CdNi2Ba (Pmma) by r2SCAN → bulk modulus 45 GPa
Fe4Ti4Si7 (I4/mmm) by r2SCAN → volumetric mass density 5.24 g cm⁻³, decomposition energy (negative if stable) -13 meV atom⁻¹, cohesive energy Ec 5.27 eV per atom, N(EF) 0.46 per eV per atom
Au2Pd3Sc (Cmmm) by r2SCAN → bulk modulus 159 GPa
FeKF3 (Cmmm) by r2SCAN+U → volumetric mass density 3.61 g cm⁻³, decomposition energy (negative if stable) -21 meV atom⁻¹
AlY3 (Pm-3m), (100)-oriented surface by r2SCAN (remark: on the Y side of (100), with the saddle 0.41 eV below the gas) → dissociative adsorption barrier of gas-phase NH3 (r2SCAN) 0.00 eV
Ru3Tc (P6_3/mmc), (10-12)-oriented surface by r2SCAN → E_vac − EF 4.41 eV
Zr6CO (R32), (0001) surface by r2SCAN → E_ads(H) from r2SCAN -1.31 eV
FeTbSi2 (P2_1/m) by r2SCAN → heat of formation -0.64 eV per atom
CuPN2 (I-42d) by HSE06 → mean atomic volume 9.6 A^3/atom
CuGa5Se8 (C2), (201) surface by r2SCAN → surface energy σ 0.46 J m-2
NiMgGe (Pnma), (101)-oriented surface by RPBE → ΔE_C (RPBE) 2.94 eV
Ba2V5O9 (P4/mmm) by r2SCAN → calculated energy gap 0.00 eV
WBi14O24 (P1), substitutional titanium on the bismuth site by the study of a defect (r2SCAN, against HSE06's band edges, with one trapped carrier's self-interaction removed) → E_f(defect) at EF = (EV + EC)/2 for the most favorable chemical potentials 0.67 eV
RuNi3Sc4 (P4/mmm), (110)-oriented surface by r2SCAN (remark: on (110), S next to Ru and Sc, H to Ni and Sc) → energy of dissociatively adsorbed H2S with adjacent fragments, using the r²SCAN functional -3.13 eV
SnTiO4 (Cmmm), neutral oxygen vacancy defect by r2SCAN → change in total cell magnetization due to one vacancy 0.00 μB
CdErCsTe3 (Cmcm) by the study of doping limits (r2SCAN+rVV10, against HSE06's band edges) → n-type Fermi-level limit below EC 0.43 eV, EF − EV at the p-type doping limit -0.27 eV, larger of the n-type and p-type doping limits 0.43 eV
GdB2O5H (P2_1) by r2SCAN → elongation of the Wulff shape 1.15
trirutile MgSb2O6 by HSE06 → calculated min. direct gap 3.20 eV, calculated E_gap with SO coupling 3.21 eV [lab value: optical gap 4.3 eV (powder, optical)]
Zr2NaAsTe2 (R-3m) by LDA → heat of formation -1.11 eV per atom
Zr4CN (Imma), (110) surface by r2SCAN → r2SCAN molecular adsorption energy of H2O -0.84 eV
Ti3LiN4 (Cmmm) by r2SCAN → bulk modulus 243 GPa
Be4MgTe5 (I-4m2) by HSE06 → calculated min. direct gap 2.75 eV, calculated E_gap with SO coupling 2.38 eV
Na4US5 (I4/m) by r2SCAN → elongation of the Wulff shape 1.22, equilibrium crystal shape (ECS) flatness 1, area fraction of the dominant facet family in the Wulff shape 71 %, weighted surface energy of the Wulff shape 0.30 J m-2, energy of formation of a 5 nm nanocrystal -1.386 eV per atom, Wadell sphericity of the Wulff polyhedron 0.80
SmMnB4 (Pbam) by r2SCAN → volumetric mass density 6.77 g cm⁻³, decomposition energy (negative if stable) -4 meV atom⁻¹, N(EF) 0.26 per eV per atom